{"compound": "bcc W", "method": "PBEsol", "volume [Å³ per atom]": 16, "lab value": "volume = 15.85 Å³/atom (298 K, diffraction)"}
{"compound": "PdIr3Co12", "space_group": "P-6m2", "method": "SevenNet-l3i5 (machine-learned potential)", "volume [Å³ per atom]": 12}
{"compound": "Sn3GeS7Se", "space_group": "P3m1", "method": "PBE+D3(BJ)", "volume [Å³ per atom]": 22}
{"compound": "BaSrHf2O6", "space_group": "I-42m", "method": "MACE-MPA-0 (machine-learned potential)", "volume [Å³ per atom]": 14}
{"compound": "AlGaAs2", "space_group": "Cm", "method": "MACE-MPA-0+D3(BJ) (machine-learned potential)", "volume [Å³ per atom]": 23}
{"compound": "In3P2Sb", "space_group": "I-4m2", "method": "PET-OMAD-S+D3(BJ) (machine-learned potential)", "volume [Å³ per atom]": 27}
{"compound": "Ti5NiBPbSi", "space_group": "Pm", "method": "MACE-MPA-0 (machine-learned potential)", "volume [Å³ per atom]": 15}
{"compound": "GeSi2N4", "space_group": "P21/m", "method": "PBE", "volume [Å³ per atom]": 11}
{"compound": "Rh2O3(II)-type Al2O3", "method": "PBE", "volume [Å³ per atom]": 9, "lab value": "Al2O3 (R-3c): volume = 8.50 Å³/atom (diffraction)"}
{"compound": "Bi2Sb2S3Te3", "space_group": "Cm", "method": "PBE+D3(BJ)", "volume [Å³ per atom]": 28}
{"compound": "FeAs2", "space_group": "Pnnm", "method": "rev-vdW-DF2", "volume [Å³ per atom]": 15, "lab value": "volume = 15.24 Å³/atom (diffraction)"}
{"compound": "Zn2PBr", "space_group": "P3m1", "method": "LDA", "volume [Å³ per atom]": 22}
{"compound": "ZrGeSi4N8", "space_group": "Pm", "method": "revPBE", "volume [Å³ per atom]": 12}
{"compound": "SrCaC2O6", "space_group": "R-3", "method": "MACE-MPA-0 (machine-learned potential)", "volume [Å³ per atom]": 14, "lab value": "SrCaC2O6 (Pmc21): volume = 12.24 Å³/atom (diffraction)"}
{"compound": "Ta3Pb3Se4S2", "space_group": "P321", "method": "LDA", "volume [Å³ per atom]": 22}
{"compound": "Al2InGaSb4", "space_group": "P-42m", "method": "r2SCAN", "volume [Å³ per atom]": 31}
{"compound": "Na3PN2O6", "space_group": "Imm2", "method": "SevenNet-0 (machine-learned potential)", "volume [Å³ per atom]": 15}
{"compound": "HgZnTe2", "space_group": "R3m", "method": "MACE-MPA-0 (machine-learned potential)", "volume [Å³ per atom]": 33}
{"compound": "Co2NiSi6", "space_group": "I4/mmm", "method": "PBEsol", "volume [Å³ per atom]": 13}
{"compound": "RuNiPtAl3", "space_group": "C2/m", "method": "PBEsol", "volume [Å³ per atom]": 13}
{"compound": "InSn", "space_group": "P4/mmm", "method": "r2SCAN", "volume [Å³ per atom]": 27}
{"compound": "Al2AsSb", "space_group": "P3m1", "method": "PET-MAD-S 1.6 (machine-learned potential)", "volume [Å³ per atom]": 26}
{"compound": "Ca3MgCl8", "space_group": "C2/m", "method": "r2SCAN+rVV10", "volume [Å³ per atom]": 26}
{"compound": "SnSiGe2", "space_group": "R3m", "method": "PET-MAD-S 1.6 (machine-learned potential)", "volume [Å³ per atom]": 25}